ThSbTe (space group P4/nmm) was studied in DFT-r2SCAN, where its density of states within about 0.2 eV of the Fermi level equals 0.403 states/eV per atom.
Within DFT-PBEsol, LiSb3S8 (space group P2_1/c) (under 3 GPa) is found to have a hole mass (harmonic mean over directions) of 0.386 m_e.
TaCo2 (space group Fd-3m) was studied in SevenNet-0 (machine-learned potential), where its volume equals 12.7 Å³/atom. When it is measured, the volume is 12.59 Å³/atom (diffraction).
Within DFT-PBE, Ag2ClBr (space group R-3m) ((0001) in-plane biaxial strain of +3%, no out-of-plane cell relaxation) is found to have a mean distance to the nearest neighbour of 2.905 Å, a shortest distance from Cl to its first shell of neighbours of 2.890 Å and a longest distance from Cl to its first shell of neighbours of 2.890 Å.
Within MACE-MPA-0 (machine-learned potential), Mg10AlAs (space group Amm2) (-1.2% uniaxial deformation along [010]) is found to have an energy relative to the unstrained cell of 0.290 meV/atom and a uniaxial stress, positive in tension of -0.387 GPa.
Sr3NbRu2O9 (space group Cmmm) was studied in DFT-PBE, where its lattice constant a equals 5.648 Å, its lattice constant b equals 16.96 Å, its lattice constant c equals 4.003 Å, its density equals 6.078 g/cm³, its mean distance to the nearest neighbour equals 2.139 Å and its shortest distance from O to its first shell of neighbours equals 1.971 Å.
Within DFT-PBEsol, Hf3TiN2 (space group Amm2) (+2.4% uniaxial deformation along [001]) is found to have a density of states within about 0.2 eV of the Fermi level of 0.444 states/eV per atom, an energy relative to the unstrained cell of 7.918 meV/atom and a uniaxial stress, positive in tension of 7.443 GPa.
NbP (space group I4_1md) (under biaxial strain of -3% in the (001) plane) was studied in revPBE, where its energy relative to the unstrained cell equals 33.43 meV/atom and its mean in-plane stress, positive in tension equals -11.20 GPa.
B1 CdTe was studied in PBE+D3, where its density of states within about 0.2 eV of the Fermi level equals 0.430 states/eV per atom and its mean Fermi velocity equals 5.607 10⁵ m/s.
Within WC, Zr2CN (space group Fd-3m) (remark: doubtful: it includes the strain energy of another functional's geometry) is found to have an energy relative to the R-3m order of 0.061 meV/atom.
Within DFT-PBEsol, MgCdZn2O4 (space group P3m1) (-2.25% biaxial strain in the (0001) plane, other dimensions held) is found to have a mean in-plane stress, positive in tension of -6.580 GPa.
Within GFN1-xTB (tight binding), Sn5Ge6Si3 (space group R3m) ((0001) in-plane biaxial strain of -1.5%, no out-of-plane cell relaxation) is found to have an energy relative to the unstrained cell of 5.573 meV/atom and a mean in-plane stress, positive in tension of -2.350 GPa.